wolframite indium niobate was studied in DFT-HSE06, where its lattice constant a equals 4.844 Å, its lattice constant b equals 5.791 Å, its lattice constant c equals 5.140 Å and its cell angle β equals 91.10 degrees. When InNbO4 (P2/c) is measured, a = 4.843, b = 5.771, c = 5.149 Å (powder X-ray diffraction at ambient conditions, on the paper's own axes).
Bi7O5F11 [C2, no. 5] was studied in vdW-DF3-opt2, where its lattice constant a equals 13.509 Å, its lattice constant b equals 5.548 Å, its lattice constant c equals 9.212 Å and its cell angle β equals 95.83 degrees. Experiment gives it a = 13.524, b = 5.529, c = 9.189 Å (293 K, powder X-ray diffraction, on the paper's own axes).
Within vdW-DF-cx, NASICON-type RbTi2(PO4)3 is found to have a lattice constant a of 8.338 Å and a lattice constant c of 23.750 Å. When RbTi2(PO4)3 (R-3c) is measured, a = 8.35, c = 23.43 Å (rhombohedral).
cyanospinel potassium tetracyanomercurate was studied in LAK, where its lattice constant a equals 12.749 Å. As measured, K2Hg(CN)4 (Fd-3m) has a = 12.79 Å (H1_1 (spinel type), diffraction).
Within revPBE, kesterite Cu2ZnGeS4 [I-4] is found to have a lattice constant a of 5.410 Å and a lattice constant c of 10.734 Å. In experiments on it, a = 5.342, c = 10.51 Å (X-ray diffraction).
Within BLYP, sodium ferrite [Pna21, no. 33] is found to have a lattice constant a of 5.790 Å, a lattice constant b of 7.095 Å and a lattice constant c of 5.511 Å. In the lab, it shows a = 5.672, b = 7.136, c = 5.377 Å (diffraction, on the paper's own axes).
Within DFT (LDA), α-VIr is found to have a lattice constant a of 5.729 Å, a lattice constant b of 6.622 Å and a lattice constant c of 2.760 Å. When it is measured, a = 5.791, b = 6.756, c = 2.796 Å (diffraction, on the paper's own axes).
Within rVV10, NaInSe2 [R-3m] is found to have a lattice constant a of 4.067 Å and a lattice constant c of 20.975 Å. Experiment gives it a = 3.972, c = 20.89 Å (CsCl2I type).
CaWO4 [I41/a] was studied in DFT-PBE, where its lattice constant a equals 5.305 Å and its lattice constant c equals 11.523 Å. Measurements on it find a = 5.242, c = 11.372 Å (scheelite, 298 K, X-ray diffraction).
Within DFT (LDA), Ni3Sn-type lanthanum trialuminide is found to have a lattice constant a of 6.556 Å and a lattice constant c of 4.551 Å. In the lab, LaAl3 (P63/mmc) shows a = 6.662, c = 4.609 Å (hexagonal, Mg3Cd type).
Within r2SCAN0, LiMgVO4 [Cmcm] is found to have a lattice constant a of 5.591 Å, a lattice constant b of 8.512 Å and a lattice constant c of 6.174 Å. When it is measured, a = 5.628, b = 8.612, c = 6.238 Å (293 K, diffraction, on the paper's own axes).
aluminum nitride [F-43m, no. 216] was studied in DFT-PBE, where its lattice constant a equals 4.403 Å. In experiments on it, a = 4.38 Å (zincblende, 298 K).
Within vdW-DF-cx, platinum [Fm-3m, no. 225] is found to have a lattice constant a of 3.927 Å. When it is measured, a = 3.92 Å (cubic).
Within optB88-vdW, ZB indium phosphide is found to have a lattice constant a of 5.950 Å. When it is measured, a = 5.86 Å (zinc blende, powder XRD).
YAuGe [P63mc, no. 186] was studied in rVV10, where its lattice constant a equals 4.516 Å and its lattice constant c equals 7.376 Å. Measurements on it find a = 4.41, c = 7.309 Å (diffraction).
Within r2SCAN+rVV10, OsSe2 [Pa-3] is found to have a lattice constant a of 5.958 Å. As measured, it has a = 5.945 Å (pyrite type).
Within optB88-vdW, Cs3Cu2I5 [Pnma] is found to have a lattice constant a of 10.149 Å, a lattice constant b of 11.619 Å and a lattice constant c of 14.201 Å. When Cs3Cu2I5 (Pnma) is measured, a = 10.147, b = 11.675, c = 14.386 Å (diffraction, on the paper's own axes).
Within DFT-PBEsol, Ta3N5 [Cmcm] is found to have a lattice constant a of 3.878 Å, a lattice constant b of 10.215 Å and a lattice constant c of 10.237 Å. In the lab, Ta3N5 (Cmcm) shows a = 3.893, b = 10.264, c = 10.264 Å (diffraction, on the paper's own axes).
rhodium(III) oxide [R-3c, no. 167] was studied in revTPSS, where its lattice constant a equals 5.141 Å and its lattice constant c equals 13.930 Å. Experiment gives it a = 5.13, c = 13.85 Å (powder).
Ta4AlC3 MAX phase was studied in DFT-r2SCAN, where its lattice constant a equals 3.125 Å and its lattice constant c equals 24.168 Å. As measured, it has a = 3.1, c = 24.1 Å (α).
Within r2SCAN+U, orthoferrite ytterbium ferrite is found to have a lattice constant a of 5.562 Å, a lattice constant b of 7.579 Å and a lattice constant c of 5.237 Å. In the lab, it shows a = 5.557, b = 7.57, c = 5.233 Å (diffraction, on the paper's own axes).
zincblende copper(I) chloride was studied in DFT-r2SCAN, where its lattice constant a equals 5.357 Å. Experiment gives CuCl (F-43m) a = 5.406 Å (γ, cubic, 298 K).
PbCu2O2 [C2/c, no. 15] was studied in r2SCAN+D4, where its lattice constant a equals 8.094 Å, its lattice constant b equals 8.259 Å, its lattice constant c equals 6.018 Å and its cell angle β equals 132.80 degrees. In the lab, it shows a = 8.223, b = 8.289, c = 6.015 Å (diffraction, on the paper's own axes).
Within optB88-vdW, modified-fluorite ruthenium dioxide is found to have a lattice constant a of 4.872 Å. In experiments on it, a = 4.859 Å (time-of-flight neutron powder diffraction).